CoPtAl2 (P4/mmm, tetragonal), +2% (001) biaxial strain, out-of-plane dimension fixed by DFT-r2SCAN => electronic DOS in a window of about ±0.2 eV centered on the Fermi energy 0.290 states/eV per atom, mean magnitude of the group velocity on the Fermi surface 7.886 10⁵ m/s, spin polarisation of the electronic states near the Fermi level 18.55 %, max. atomic spin moment m_s 1.062 μB
SnGeTe2 (P4/mmm), +1% biaxial strain in the (001) plane by vdW-DF2 => atomic volume 35.5 A^3/atom
2H-Ge by rev-vdW-DF2 => atomic volume 23.9 A^3/atom [expt.: Ge (Fd-3m): volume = 22.64 Å³/atom (298 K, diffraction)]
4H-SiC, at a pressure of 3 GPa by PBE+D4 => atomic volume 10.1 A^3/atom [expt.: SiC (R3m) at ambient pressure: volume = 10.33 Å³/atom (diffraction)]
Ta3Nb3Si4 (Amm2, orthorhombic), under biaxial strain of +0.8% in the (001) plane by DFT-r2SCAN => atomic volume 16.0 A^3/atom
Ti4Pt3NiGe4 (R3m, rhombohedral) by PET-OMat-S (machine-learned potential) => elastic tensor component C44 55.01 GPa, Poisson's ratio (Voigt–Reuss–Hill average) 0.321, polycrystalline longitudinal sound velocity 5.029 km/s, polycrystalline transverse sound velocity 2.584 km/s, Debye temperature (elastic) 333.5 K
Sr2TiNbO6 (P4/mmm, tetragonal) by MACE-MPA-0 (machine-learned potential) (remark: without LO-TO splitting) => highest-frequency Γ mode without LO–TO splitting 643 1/cm
Sc2InGaS6 (Cm, monoclinic), under biaxial strain of -1% in the (001) plane by DFT-PBEsol => harmonic mean of the directional hole effective masses 0.629 m₀, E_strain 1.313 meV/atom, mean in-plane stress (negative in compression) -0.918 GPa
anatase (TiO2), under biaxial strain of -2% in the (110) plane by DFT-PBEsol => computed smallest valence-to-conduction band gap at the same k-point 2.332 eV [expt.: unstrained TiO2 (anatase, I41/amd): smallest direct gap = 3.5 eV]
GeScSb3S7 (P3m1, trigonal), -3% [0001] uniaxial strain by r2SCAN+rVV10 => computed energy gap 0.66 eV
CdHgAsBr (R3m) by DFT-r2SCAN => ΔH_f -0.33 eV per atom
WHfCAl (R3m, rhombohedral) by MACE-MPA-0 (machine-learned potential) => bulk modulus B 184 GPa
Li3Mg5 (P3m1), on the lattice of Li3Ag5 by DFT-PBE => electronic DOS in a window of about ±0.2 eV centered on the Fermi energy 0.370 states/eV per atom
Ga3PAs2 (P3m1, trigonal) by DFT-PBEsol => elastic tensor component C33 153.4 GPa, elastic tensor component C44 40.93 GPa, Poisson's ratio (Voigt–Reuss–Hill average) 0.241, empirically predicted hardness H_V 6.983 GPa, polycrystalline longitudinal sound velocity 5.235 km/s, polycrystalline transverse sound velocity 3.057 km/s
InAlO3 (R32, rhombohedral), under biaxial strain of +1.6% in the (11-20) plane by DFT-PBEsol => atomic volume 10.8 A^3/atom
AgCu (P4/mmm, tetragonal) by DFT-r2SCAN => ΔH_f 0.12 eV per atom